{"compound": "CoO", "space_group": "F-43m", "system": "spins parallel", "method": "GGA-PBEsol", "mean atomic volume [A^3/atom]": 10.3, "experimental value": "CoO (Fm-3m): volume = 9.68 Å³/atom (diffraction)"}
{"compound": "NiCu6", "space_group": "R-3", "method": "PET-OMat-S (machine-learned potential)", "mean atomic volume [A^3/atom]": 11.6}
{"compound": "ordered Hf0.125Ti0.875O2", "space_group": "P1", "system": "+1% uniaxial strain along [001]", "method": "GGA-PBEsol", "mean atomic volume [A^3/atom]": 11.0}
{"compound": "Ni4CaSrF12", "space_group": "C2/m", "system": "+1% biaxial strain in the (001) plane", "method": "HSE", "mean atomic volume [A^3/atom]": 13.6}
{"compound": "K2NaYb3S6", "space_group": "C2/m", "method": "HSE", "mean atomic volume [A^3/atom]": 25.0}
{"compound": "WRuO5", "space_group": "Amm2", "method": "GGA-PBEsol", "mean atomic volume [A^3/atom]": 12.8}
{"compound": "LaPtGaN", "space_group": "P4/nmm", "system": "-1.2% uniaxial strain along [100]", "method": "r²SCAN", "mean atomic volume [A^3/atom]": 17.6}
{"compound": "ordered Ga0.5Al0.5N", "space_group": "Cm", "system": "-1.6% biaxial strain in the (001) plane", "method": "GGA-PBEsol", "mean atomic volume [A^3/atom]": 10.7}
{"compound": "Al8Cu3Co", "space_group": "C222", "method": "GGA-PBEsol", "mean atomic volume [A^3/atom]": 14.2}
{"compound": "In2SbAl2P5", "space_group": "I-4m2", "method": "GFN1-xTB (tight binding)", "mean atomic volume [A^3/atom]": 24.5}
{"compound": "InZrMg", "space_group": "P4/nmm", "method": "rSCAN", "mean atomic volume [A^3/atom]": 22.6}
{"compound": "NaBrF2", "space_group": "R-3m", "system": "-2.4% biaxial strain in the (0001) plane", "method": "GGA-PBEsol", "mean atomic volume [A^3/atom]": 17.6}
{"compound": "Sn3PdRh2La2", "space_group": "Amm2", "system": "+1% biaxial strain in the (001) plane", "method": "r²SCAN", "mean atomic volume [A^3/atom]": 23.8}
{"compound": "Y2Ag2MgGa2", "space_group": "P1", "system": "P1 order", "method": "GGA-PBEsol", "mean atomic volume [A^3/atom]": 20.4}
{"compound": "Ti2WC2", "space_group": "P4/mbm", "method": "HSE12s", "mean atomic volume [A^3/atom]": 10.4}
{"compound": "Tl3HgIr4", "space_group": "P4/mmm", "method": "MACE-MPA-0 (machine-learned potential)", "mean atomic volume [A^3/atom]": 18.0}
{"compound": "BaAg2GeS3Se", "space_group": "P21", "system": "-3% biaxial strain in the (100) plane", "method": "HSE", "mean atomic volume [A^3/atom]": 24.5}
{"compound": "ZnInCsSe2", "space_group": "Cmme", "method": "r²SCAN", "mean atomic volume [A^3/atom]": 34.0}
{"compound": "HgS", "space_group": "P4_2/mnm", "method": "Stillinger-Weber (force field)", "mean atomic volume [A^3/atom]": 27.1, "experimental value": "HgS (F-43m): volume = 25.05 Å³/atom (diffraction)"}
{"compound": "VW3S7Te", "space_group": "P3m1", "system": "spins alternating (10-10) planes", "method": "rev-vdW-DF2", "mean atomic volume [A^3/atom]": 18.6}
{"compound": "Zn3Pb2MgTe6", "space_group": "P3m1", "method": "HSE", "mean atomic volume [A^3/atom]": 34.9}
{"compound": "Ga4In2Te5Se", "space_group": "Cm", "system": "-3% biaxial strain in the (010) plane", "method": "HSE06+D3", "mean atomic volume [A^3/atom]": 30.1}
{"compound": "Al5N4As", "space_group": "R-3m", "method": "HSE", "mean atomic volume [A^3/atom]": 10.2}
{"compound": "PtCoLaSi2", "space_group": "P4/nmm", "system": "spins alternating (100) planes", "method": "r²SCAN", "mean atomic volume [A^3/atom]": 17.3}
{"compound": "SnIn2Ag2Sb", "space_group": "R3m", "method": "LDA", "mean atomic volume [A^3/atom]": 23.8}
{"compound": "Y3Sc3Ga2N8", "space_group": "R3m", "method": "HSE", "mean atomic volume [A^3/atom]": 12.0}
{"compound": "chalcopyrite MgGeAs2", "method": "r²SCAN", "mean atomic volume [A^3/atom]": 24.7}
{"compound": "InB5N3P3", "space_group": "Cm", "method": "r²SCAN", "mean atomic volume [A^3/atom]": 11.3}
{"compound": "SnO", "space_group": "I4/m", "system": "-1.2% biaxial strain in the (100) plane", "method": "r2SCAN+rVV10", "mean atomic volume [A^3/atom]": 21.0, "experimental value": "unstrained SnO (P4/nmm): volume = 17.46 Å³/atom (diffraction)"}
{"compound": "Sn2HfSe6", "space_group": "C2/m", "method": "r2SCAN+rVV10", "mean atomic volume [A^3/atom]": 26.2}
{"compound": "CsBH2F2", "space_group": "Imm2", "method": "SevenNet-l3i5 (machine-learned potential)", "mean atomic volume [A^3/atom]": 18.5}
{"compound": "C7H3IN4", "space_group": "P21", "system": "at 3 GPa", "method": "PET-OMAD-S+D3(BJ) (machine-learned potential)", "mean atomic volume [A^3/atom]": 10.7, "experimental value": "C7H3IN4 (P21) at ambient pressure: volume = 13.22 Å³/atom (100 K, diffraction)"}